| Formula | Symmetry | Case | measured | Method | Volume [Å³/atom] |
|---|---|---|---|---|---|
| Ba2NbTiO6 | P4/mmm | +1% equibiaxial strain in (110) | - | DFT (LDA) | 13.0 |
| Fe13Co3 | P4/mmm | -1.5% equibiaxial strain in (001) | - | SevenNet-0 (machine-learned potential) | 11.7 |
| stishovite (SiO2) | P4_2/mnm | - | volume = 7.79 Å³/atom (diffraction) | MACE-MPA-0+D3(BJ) (machine-learned potential) | 8.0 |
| Sr2CuWS6 | Fm-3m | - | - | PET-OMAD-S (machine-learned potential) | 20.6 |
| BiAlO3 | R-3c | - | - | MACE-MPA-0 (machine-learned potential) | 11.2 |
| TlF | Fm-3m | - | TlF (Pma2): volume = 21.63 Å³/atom (diffraction) | DFT-PBE | 22.9 |
| Ga3AlN4 | Cm | - | - | PET-OMAD-S (machine-learned potential) | 11.2 |
| HfV2N3 | I4/mmm | - | - | DFT-PBEsol | 9.7 |
| AuAg2CuIn | R3m | - | - | SevenNet-l3i5 (machine-learned potential) | 18.0 |
| V2MoS6 | P42/mnm | - | - | PET-OMAD-S (machine-learned potential) | 16.9 |
| AgBiO2 | P4mm | - | - | DFT-PBEsol | 14.9 |
| CuPt-ordered Ga2PAs | R3m | +2.25% biaxial strain in the (0001) plane | - | GFN1-xTB (tight binding) | 23.9 |
| Pd2GeSi | Pmn2_1 | +1.5% equibiaxial strain in (001) | - | DFT (r2SCAN) | 15.7 |
| HfZrTi2O8 | C222 | ε_[001] = -0.8%, uniaxial | - | MACE-MPA-0 (machine-learned potential) | 13.2 |
| Au | Fm-3m | - | volume = 16.88 Å³/atom (293 K, diffraction) | EAM (force field) | 17.0 |
| WMoO6 | Fm-3m | +3% equibiaxial strain in (001) | - | PW91 | 14.9 |